Calculated properties

compound & symmetry & system & expt. & functional & remark & net spin moment [μ_B/atom] \\
\hline
Ba₂SrMn₂O₈ & R-3m, #166 & (0001) biaxial strain, ε = +0.75% & - & DFT (r2SCAN) & - & 0.31 \\
Cr₃N & P-6m2, #187 & - & - & DFT (r2SCAN) & doubtful & 0.06 \\
MgMnSe₂ & Cm, #8 & - & - & rev-vdW-DF2 & not the ground state & 1.25 \\
Fe₂CuAl₃ & P4/mmm, #123 & +1.5% uniaxial deformation along [110], cell otherwise fixed & - & TM & - & 0.02 \\
V₆WO₁₂ & R-3, #148 & in the unit cell of In₆WO₁₂ & - & DFT (r2SCAN) & - & 0.63 \\
NbAgCo₄ & F-43m, #216 & in the unit cell of NbAgCu₄ & - & DFT (r2SCAN) & - & 0.99 \\
Y4MnFeZn2C2 & I4/mmm & - & - & DFT (r2SCAN) & - & 0.19 \\
PdNi₂Al & P4/mmm, #123 & - & - & BLYP & - & 0.16 \\
L10 IrMn & - & +2.25% uniaxial deformation along [001], cell otherwise fixed & - & DFT (r2SCAN) & - & 0.00 \\
VSTe & P3m1, #156 & - & - & N12 & - & 0.33 \\
FeCo₅ & P-62m, #189 & - & - & hybrid DFT (HSE06) & doubtful: the cell isn't fully relaxed & 2.20 \\
MnAu₄ & C2/m, #12 & - & MnAu4 (I4/m): net moment = 0.82 μB/atom (at 4 K, by SQUID magnetometry, on a polycrystal) & HSEsol & not the ground state & 0.00 \\
Ir₃Ni & R-3m, #166 & - & - & WC & - & 0.00 \\
CoRh₂Ni & I-4m2, #119 & in the unit cell of CoRh₂Pt & - & rMS-RPBEl & - & 1.07 \\
CoSr₂I₆ & C2/m, #12 & - & - & DFT (LDA) & - & 0.33 \\
NbVF6 & I4/mmm & - & - & v2-sregTM & - & 0.00 \\